compound	symmetry	case	method	remark	result	observed
NiCo₃Si₄	P2₁, #4	-	PBE	-	computed energy gap 0.00 eV	-
ZrHf₂CN₂	I4mm, #107	-	PBEsol	-	cell parameter a 3.212 Å; unit-cell parameter c 13.71 Å; density 11.46 g/cc; average nearest-neighbour interatomic distance 2.258 Å	-
SnO	Pmn2₁, #31	-	SevenNet-0 (machine-learned potential)	doubtful: it includes the strain energy of another functional's geometry	formation energy -1.24 eV per atom	SnO (tetragonal, P4/nmm): formation enthalpy -286 kJ/mol
ZnK₃H₅	I4/mcm, #140	+1.5% equibiaxial strain in (100)	PET-OMat-S (machine-learned potential)	-	mean atomic volume 18.1 Å³/atom	unstrained ZnK3H5 (I4/mcm): volume 17.83 Å³/atom (diffraction)
In₃LuO₆	Cm, #8	-	PBE	-	mean distance d_avg of the 4 nearest atoms from the Lu site 2.199 Å	-
HfSiC₂	R3m, #160	+0.5% uniaxial deformation along [11̄00]	PBE	-	total energy per atom referenced to zero strain 0.245 meV/atom; uniaxial normal stress (compression negative) 1.183 GPa	-
B2 AlRu	Pm3̄m, #221	-1% equibiaxial strain in (001)	PBEsol	-	mean atomic volume 13.1 Å³/atom	unstrained AlRu (Pm-3m): volume 13.39 Å³/atom (diffraction)
WZrC₂	P6̄m2, #187	-	PET-OMat-S (machine-learned potential)	-	mean atomic volume 11.9 Å³/atom	-
NiPtZr₂Ge₂	P4̄m2, #115	-	PBE	-	me* 0.75 mₑ	-
delta-WN	P6̄m2, #187	-	PET-OMat-S (machine-learned potential)	without LO-TO splitting	highest phonon wavenumber at q = 0 (without LO–TO splitting) 388 cm⁻¹	-
Pb3Si5	Cm	-	PBEsol	-	mean atomic volume 24.5 Å³/atom	-
ZrHfBa₃O₇	I4mm, #107	at the lattice parameters of Sr₃HfZrO₇	PBEsol	-	average nearest-neighbour interatomic distance 2.182 Å; mean first-shell distance at the Ba site 2.819 Å	-